compound & space group & system & functional & V/N [Å^3/atom] & experimental value \\
\hline
BaMg$_2$Bi$_2$ & P$\bar{3}$m1 & - & MACE-MPA-0 (machine-learned potential) & 34.6 & volume 33.63 Å³/atom (diffraction) \\
ordered Hf$_{0.5}$Zr$_{0.5}$O$_2$ & I$\bar{4}$m2 & m/n superlattice, m = 1, n = 1 & PET-MAD-S 1.6 (machine-learned potential) & 14.2 & - \\
LiAl$_3$ & I4/mmm & - & DFT-r2SCAN & 16.0 & - \\
K2BrI & C2/m & - & DFT (LDA) & 35.6 & - \\
Cs2LiBi & Cmcm & - & PET-MAD-S 1.6 (machine-learned potential) & 46.2 & - \\
ordered W$_{0.5}$Mo$_{0.5}$PSb$_{0.5}$As$_{0.5}$ & Pm & m/n superlattice, m = 2, n = 2 & DFT-PBEsol & 16.7 & - \\
ZrNbCN & P4mm & m/n superlattice, m = 4, n = 4 & DFT-PBEsol & 11.5 & - \\
Ba$_3$SrBiSb & Pmmm & m/n superlattice, m = 2, n = 2 & MACE-MPA-0 (machine-learned potential) & 43.2 & - \\
ordered Sc$_{0.5}$Al$_{0.5}$BN$_2$ & P3m1 & m/n superlattice, m = 1, n = 1 & PET-OMAD-S (machine-learned potential) & 9.0 & - \\
TaVNbCN$_2$ & Amm2 & m/n superlattice, m = 2, n = 2 & DFT-r2SCAN & 10.9 & - \\
RhGe & Pnma & - & DFT-r2SCAN & 15.1 & volume 15.01 Å³/atom (diffraction) \\
ordered SnSe$_{0.5}$S$_{1.5}$ & C2 & - & DFT-PBEsol & 28.3 & - \\
ordered CdS$_{0.5}$Te$_{0.5}$ & P3m1 & - & DFT-PBEsol & 29.3 & - \\
wurtzite AlN & P63mc & - & DFT-PBE & 10.6 & volume 10.43 Å³/atom (diffraction) \\
Mg$_2$ZnCdHg$_2$Te$_6$ & Pmm2 & m/n superlattice, m = 1, n = 1 & DFT-r2SCAN & 33.7 & - \\
ordered KTa$_{0.5}$Nb$_{0.5}$O$_3$ & Pmm2 & m/n superlattice, m = 2, n = 2 & DFT-PBE & 13.2 & - \\
Ti2Ta2Si3Ge & Pm & - & PET-MAD-S 1.6 (machine-learned potential) & 15.7 & - \\
SrNaInHg & P4/nmm & m/n superlattice, m = 1, n = 1 & DFT-r2SCAN & 29.2 & - \\
SnPb$_3$Te$_4$ & R3m & - & DFT-PBEsol & 32.8 & - \\
Nb & Im$\bar{3}$m & - & DFT-PBE & 18.1 & volume 18.56 Å³/atom (diffraction) \\
YLuO$_3$ & P$\bar{3}$m1 & m/n superlattice, m = 4, n = 4 & MACE-MPA-0 (machine-learned potential) & 13.3 & - \\
W$_6$ReMo & P$\bar{4}$m2 & m/n superlattice, m = 1, n = 1 & DFT-PBE & 16.2 & - \\
HfTiBC & Pmc2$_1$ & m/n superlattice, m = 1, n = 1 & DFT-PBEsol & 10.9 & - \\
HgPbMg$_2$Se$_4$ & P3m1 & m/n superlattice, m = 3, n = 3 & DFT-PBEsol & 29.6 & - \\
NaLiTi4O6 & P-3m1 & 2 + 2 superlattice & SevenNet-l3i5 (machine-learned potential) & 9.9 & - \\
rutile NbO2 & P42/mnm & - & MACE-MPA-0 (machine-learned potential) & 12.2 & NbO2 (I41/a): volume 11.72 Å³/atom (diffraction) \\
TaWCN & P3m1 & 2 + 2 superlattice & DFT (LDA) & 12.5 & - \\
ordered Si$_{0.5}$Ge$_{0.5}$O$_2$ & F$\bar{4}$3m & - & DFT-PBEsol & 18.9 & - \\
ordered TiSe$_{0.5}$S$_{0.5}$ & P2$_1$/c & m/n superlattice, m = 2, n = 2 & PET-OMat-S (machine-learned potential) & 16.4 & - \\
In3As2Sb & P3m1 & - & PET-OMAD-S (machine-learned potential) & 30.3 & - \\
Cs$_4$PdPtC$_4$ & P$\bar{3}$m1 & m/n superlattice, m = 1, n = 1 & PET-MAD-S 1.6 (machine-learned potential) & 29.1 & - \\
CaBi$_2$ & Cmcm & - & MACE-MPA-0 (machine-learned potential) & 32.0 & volume 30.82 Å³/atom (diffraction) \\